DFT results

We ran MACE-MPA-0 (machine-learned potential) on ScRhGa in Pnma and found that its Hill shear modulus is 28.49 GPa, its Young's modulus E in the Hill approximation is 78.79 GPa, its ν (Hill average) is 0.383, its vL (polycrystal) is 4.647 km/s, its shear sound speed (polycrystalline) is 2.025 km/s and its Debye characteristic temperature from elastic data is 263.1 K.
We ran EV93 on Zr₃NiO in Cmcm (+1% strain along [100], no Poisson relaxation) and found that its N(E) within ~0.2 eV of EF is 0.719 states/eV per atom.
We ran PBEsol+DMFT on Mn2CoGe in P4/mmm (-3% biaxial strain in the (001) plane) and found that its maximum dynamically screened moment of a d shell in the paramagnetic state is 2.149 μ_B and its maximum equal-time d-shell moment is 2.727 μ_B.
When InGaCdO4 in R3m is calculated with PBEsol, the conduction-band effective mass is 0.14 m_0.
When NiSe2 in Pa-3 is calculated with PBEsol, the mean atomic volume is 17 Å³/atom. Experiment gives NiSe2 (Pa-3) a volume of 17.65 Å³/atom (diffraction).
When C₁₆F₈I₂ in P2₁/c (4 GPa) is calculated with r2SCAN+D3(BJ), the hole conductivity effective mass (directional harmonic mean) is 2.015 m_0.
We ran TASK on AgMnInTe₃ in Cm (↑↑↓) and found that its net spin moment is 0.3 μB per atom.
When Cs₂KWBrCl₅ in I4mm is calculated with r2SCAN, the calculated bandgap is 0.0 eV.